DFT results

Q: What does r2SCAN+rVV10 give for an As3In5Li2Te4(010) slab in Cmc2_1, #36?
A: The semilocal electron affinity is 4.39 eV and the semilocal ionisation energy is 5.14 eV.

Q: What does HSE06 give for Cl5OTe7W in Pcca, #54?
A: The calculated least direct gap is 1.36 eV.

Q: What does r²SCAN give for RuAl6 in Cmcm?
A: The density is 4.02 g/cm³, the energy above competing phases is 0 meV/atom, the cohesive energy is 4.32 eV/atom and the states at Fermi level is 0.27 per eV per atom.

Task: estimate the r²SCAN result for BaO5SiSr2 in I4/mcm, #140.
Answer: net moment 0.00 μB per atom

Task: estimate the r²SCAN result for an IrOY3(010) slab in Cmcm, #63.
Answer: surface energy 0.88 J/m²

Q: What does r²SCAN give for Fe4AlB4 in Immm?
A: The largest atomic moment is 2.01 μB, the magnetisation is 1.03 T, the size of the spin polarisation at Fermi level is 40 % and the lead of parallel spins over the best other order is 34 meV per magnetic atom.

Q: What does r2SCAN+rVV10 give for beta-silver monoiodide in P6_3mc, #186?
A: The density is 5.60 g/cm³, the energy above competing phases is 20 meV/atom and the cohesive energy is 2.54 eV/atom.
In experiments on it, the density is 5.7 g/cm³ (iodyrite). In experiments on AgI (phase not stated), the cohesive energy is 109 kcal/mol (four-coordinate structure).

Q: What does r2SCAN+rVV10 give for the (103) surface of NdGaCl4 in I41/amd?
A: The surface energy is 0.28 J/m².

Q: What does r²SCAN give for a Ba4Ge19Zn4(0001) slab in R3c, #161 (remark: may be polar)?
A: The surface energy is 0.74 J/m².

Task: estimate the r²SCAN result for a Cd2N5NaTa2(100) slab in Cmc2_1, #36.
Answer: surface energy 0.89 J/m²

Q: What does r²SCAN give for BaLiSb in P6_3/mmc, #194?
A: The volume is 32.1 Å³ per atom.
When BaLiSb (P63/mmc) is measured, the volume is 31.22 Å³/atom (293 K, diffraction).

Task: estimate the r²SCAN result for LaNi8P2 in C2/m, #12.
Answer: net moment 0.00 μB per atom

Q: What does r2SCAN+rVV10 give for BeCu2Se4Si in I-42m, #121?
A: The energy of formation is -0.47 eV per atom.

Task: estimate the HSE06 result for AuRbSe in Cmcm, #63.
Answer: calculated band gap 2.66 eV

Q: What does a learned potential, on a structure that the potential relaxed and DFT didn't give for Ga4Ge6N14Zn3 in P3, #143?
A: The volume by a learned potential, on a structure that it relaxed and DFT didn't is 11.59 Å³ per atom, the formation energy by a learned potential, on a structure that it relaxed and DFT didn't is -0.368 eV per atom and the energy above rivals by a learned potential, on a structure that it relaxed and DFT didn't is 35 meV per atom.

Q: What does r²SCAN give for ordered CsPt2Ge1.5Si0.5 in Amm2, #38?
A: The energy of formation is -0.53 eV per atom.

Q: What does r²SCAN give for Se4SnTe8Zn11 in P1, #1?
A: The electronic permittivity by r2SCAN is 8.03.

Q: What does BEEF-vdW, on RPBE's structures give for an As9SbTi3W2(001) slab in C2/m, #12 (slab: large)?
A: The adsorption energy of H by BEEF-vdW is 0.19 eV, the adsorption energy of CO by BEEF-vdW is -0.73 eV and the adsorption energy of H less that of CO by BEEF-vdW is 0.93 eV.

Q: What does HSE06 give for Ge8O47SeTi16 in P1, #1?
A: The energy of formation is -2.62 eV per atom.

Task: estimate the r²SCAN result for a K2S9Sc6(0001) slab in P-31m, #162.
Answer: work function 2.47 eV

Q: What does r²SCAN give for an antiperovskite copper palladium nitride(100) slab?
A: The adsorption energy of whole CO2 in r2SCAN is -0.64 eV.

Q: What does HSE06 give for IrPS in Pca21?
A: The calculated band gap is 2.54 eV.

Q: What does r²SCAN give for AsPd38Zn6 in Amm2, #38?
A: The volume is 14.9 Å³ per atom.

Task: estimate the r2SCAN+rVV10 result for Cd3Cs2Te4 in Ibam, #72.
Answer: bulk modulus 20 GPa